Q: What does MACE-MPA-0 (machine-learned potential) give for GdMnRuGe₂ (I4̄m2) (remark: not the ground state)?
A: The bulk elastic modulus is 127 GPa.

Task: estimate the PET-MAD-S 1.6 (machine-learned potential) result for CuInTe₂ (copper indium ditelluride) (R3m).
Answer: bulk elastic modulus 45 GPa
Experiment gives CuInTe2 (I-42d) a bulk modulus of 45.4 GPa.

Task: estimate the SevenNet-l3i5 (machine-learned potential) result for Sr2Ag2TiSe5 (C2/m).
Answer: bulk elastic modulus 52 GPa

Task: estimate the PET-OMat-S (machine-learned potential) result for HFeOSe (Pm) (remark: doubtful: it relaxed to a cell whose proportions differ from the given one's by over 8%).
Answer: bulk elastic modulus 26 GPa

Q: What does PET-OMAD-S+D3(BJ) (machine-learned potential) give for ordered AgI₂Br₀.₅Cl₀.₅ (Pm)?
A: The bulk elastic modulus is 19 GPa.

Q: What does r²SCAN give for LiVPtZn (F-43m) (on the lattice of LiNbPtZn)?
A: The bulk elastic modulus is 101 GPa.

Task: estimate the GGA-PBEsol result for YFeTl₅ (I4/mmm).
Answer: bulk elastic modulus 60 GPa

Q: What does PET-OMat-S (machine-learned potential) give for CoPtAs (F4̄3m) (constrained to the CoNiAs lattice)?
A: The bulk elastic modulus is 347 GPa.

Q: What does MACE-MPA-0 (machine-learned potential) give for Zr₂Co₂Ni (Immm)?
A: The bulk elastic modulus is 159 GPa.

Task: estimate the r²SCAN result for Hf₂Co₂Ag (P4/mbm).
Answer: bulk elastic modulus 156 GPa

Q: What does r²SCAN give for ScAs (scandium monoarsenide) (P6₃/mmc) (constrained to the ScSb lattice)?
A: The bulk elastic modulus is 34 GPa.

Q: What does MACE-MPA-0 (machine-learned potential) give for ZrMnSb (P4/nmm) (remark: doubtful: it relaxed to a cell whose proportions differ from the given one's by over 8%)?
A: The bulk elastic modulus is 98 GPa.

Task: estimate the r²SCAN+D3(BJ) result for C26H8Cl2F14N2O4 (P-1).
Answer: bulk elastic modulus 10 GPa

Task: estimate the GFN1-xTB (tight binding) result for Al3Ga2P2As3 (Cm).
Answer: bulk elastic modulus 65 GPa

Q: What does PET-OMat-S (machine-learned potential) give for Co₃Ag₄Cu (P2/m)?
A: The bulk elastic modulus is 116 GPa.

Task: estimate the r²SCAN result for LiScNiSi (F-43m).
Answer: bulk elastic modulus 118 GPa